Computed values

Formula; Symmetry; System; Theory; Remark; Result; experimental value
Hf12O23; No. 8; -; r²SCAN; -; bulk modulus 185 GPa; -
HP1-silicon(IV) sulfide; No. 14; -; r²SCAN; -; energy of formation -0.76 eV per atom; SiS2 (Ibam): formation enthalpy -250 kJ/mol (298 K, thermochemical tables)
zinc-blende BP; F-43m; -; GW (G0W0 from r²SCAN); -; calculated band gap 2.14 eV; band gap 2.0 eV (zinc blende)
ScWRu2; Fm-3m; (331) surface; r²SCAN; -; work function 4.02 eV; -
RhScO3; No. 73; -; HSEsol; -; volume 11.0 Å³ per atom; -
Mo2SiO6; No. 60; NSP calculation; r²SCAN; -; "density 5.99 g/cm³; cohesive energy 5.98 eV/atom"; -
TaNbSi; Fmmm; (011) surface; r²SCAN; on (011), next to Ta; "barrier to splitting gaseous CH4 in r2SCAN 0.06 eV; barrier to splitting adsorbed CH4 in r2SCAN 0.33 eV; transition-state energy for splitting CH4 in r2SCAN 0.06 eV"; -
Ra(NO3)2; R-3m; no spin; r²SCAN+rVV10; -; volume 14.7 Å³ per atom; -
BaZn2As2O8; No. 148; -; PBEsol; -; "shear modulus 36 GPa; Young's modulus 92 GPa"; -
Ba4Ge5Si3O20; No. 1; carriers: electrons; HSE06 with spin-orbit coupling where it matters, over all directions; -; mean electron mass 0.52 electron masses; -
GdZr7O15F; P1; -; r²SCAN; -; bulk modulus 162 GPa; -
GaIn4Pd3Cs3; No. 187; -; r²SCAN+rVV10; -; energy of formation -0.32 eV per atom; -
Au3K2Te3; No. 189; neutral Va_K center; r²SCAN; -; change of the net moment by a vacancy 0.00 μB; -
ZrAg3O6; No. 148; -; r²SCAN; -; calculated band gap 0.00 eV; -
Be2MnP2; No. 164; -; r²SCANh; -; "largest atomic moment 4.36 μB; magnetisation 0.00 T; lead of parallel spins over the best other order -38 meV per magnetic atom"; -
TlCsI4; No. 14; -; r²SCAN+rVV10; -; "shear modulus 4 GPa; Young's modulus 11 GPa"; -